First-principles data

Ba2BiInSe5 in Cmc21 | HSE06+D3 | theoretical smallest direct band-gap energy E_g,dir: 2.15 eV | volumetric mass density: 6.32 g/cc | energy above the convex hull of competing phases: -28 meV per atom; vs lab value: density 6.049 g/cm³ (single crystal, 293 K, X-ray density, single-crystal X-ray diffraction)
Ca2Pd2Cd in Immm | r²SCAN+rVV10 | magnetic moment: 0.00 Bohr magnetons per atom
Zr2VO5(PO4) in Aem2 | DFT-PBEsol | magnetic moment: 0.00 Bohr magnetons per atom
K2Sc2As2O7 in P-3m1 | hybrid DFT (HSE06) | theoretical smallest direct band-gap energy E_g,dir: 5.49 eV
Pd2BrCl3 in P1, temperature: 300, bands: hse06, carriers: holes, doping: 19 | phonons at Γ and the response to a field (r²SCAN+rVV10) | ε_s (AMSET input): 6.7 | effective polar phonon frequency in energy units: 29 meV
Ba2B3S6Cl in R32 | HSE06, of the electrons alone, at long wavelengths | n_max − n_min: 0.335 | refractive index: 1.826
Cs2TeO4 in Pnma | r²SCAN+rVV10 | volumetric mass density: 4.73 g/cc | energy above the convex hull of competing phases: -93 meV per atom | cohesion energy: 3.79 eV per atom
KSnF3 in Pmmn | r²SCAN+rVV10 | magnetic moment: 0.00 Bohr magnetons per atom
TlCaBr3 in Cmcm | r²SCAN+rVV10 | cell volume per atom: 31.7 Å^3/atom
AgHg2Te2I in Imm2 | HSE06+D3 | theoretical energy gap: 0.91 eV
MnRuAs in P4/nmm | DFT (r2SCAN) | cell volume per atom: 15.9 Å^3/atom; vs lab value: MnRuAs (P-62m): volume 14.76 Å³/atom (diffraction)
Sc2GaC in P63/mmc | DFT (r2SCAN) | cell volume per atom: 17.2 Å^3/atom
TlInPb2 in R-3m | isotropic Eliashberg theory in PBEsol | superconducting T_c within the isotropic approximation to Eliashberg theory: 3.3 K
KFeS2 in C2/c | DFT (r2SCAN) | theoretical smallest direct band-gap energy E_g,dir: 1.45 eV
LuCO3(OH) in C2/m | r²SCAN+D4 | volumetric mass density: 4.41 g/cc | energy above the convex hull of competing phases: 148 meV per atom
Ag3BiO3 in I41 | DFT (r2SCAN) | effective hole mass m_h* along the direction of largest mass: 17.82 m₀ | energy separation between the highest and second-highest valence bands at the VBM k-point: 0.07 eV | closest approach in energy of the next band to the lowest conduction band in the vicinity of the CBM: 0.10 eV | minimum VB1–VB2 splitting over states near the VBM: 0.00 eV | energy separation between the CBM and the opposite-spin conduction band edge: 0.00 eV | energy separation between the VBM and the opposite-spin valence band edge: 0.00 eV